Computed values

| compound | symmetry | method | volume [Å³ per atom] | experiment |
|---|---|---|---|---|
| BaTaO3 | Pm-3m | r2SCAN | 14 | - |
| Cu₂Ni | I4/mmm | PW91 | 11 | - |
| WTa₃Ge₄Si₄ | Cm | MACE-MPA-0 (machine-learned potential) | 15 | - |
| PdAgAu₂ | P6̄m2 | EAM (force field) | 16 | - |
| Ta₂AsPO₁₀ | C2 | r2SCAN | 13 | - |
| InAlAg₂O₄ | P3̄1m | PBEsol | 13 | - |
| TiMo3N2 | Imm2 | r2SCAN | 12 | - |
| W₃NbSe₂S₂Te₄ | Pm | optB88-vdW | 24 | - |
| FeB-type NiY | Pnma | PBE | 20 | volume 20.34 Å³/atom (diffraction) |
| RbCsAs₂O₄ | Pmc2₁ | MACE-MPA-0+D3(BJ) (machine-learned potential) | 21 | - |
| Ga₂Ag₂S₃Te | P1 | PET-OMat-S (machine-learned potential) | 24 | - |
| AlN | F-43m | RPBE | 11 | AlN (P63mc): volume 10.43 Å³/atom (diffraction) |
| Al₃Cu | P3̄m1 | PBEsol | 15 | - |
| V₄NbSi₃ | I4/mcm | LDA | 13 | - |
| AuAg | P-6m2 | PBEsol | 17 | - |
| Ag2CuSn | P21/m | SevenNet-0 (machine-learned potential) | 18 | - |
| ordered HgSe₀.₄Te₀.₆ | R3m | Stillinger-Weber (force field) | 31 | - |
| ZnBe₂ | C2/c | PBEsol | 10 | - |
| Ge₃C | P3m1 | LDA | 17 | - |
| ordered ZnTe₀.₂₅S₀.₇₅ | P4̄3m | MACE-MPA-0 (machine-learned potential) | 23 | - |
| Ga₃Tl₃Se₅Te | Cm | r2SCAN+D3(BJ) | 29 | - |
| Ge₃Si₆C | Cm | PBEsol | 19 | - |
| ordered In₀.₇₅Ga₀.₂₅Sb | P4̄3m | PBEsol | 33 | - |
| ZrTe2 | P-3m1 | PBE+D3(BJ) | 28 | - |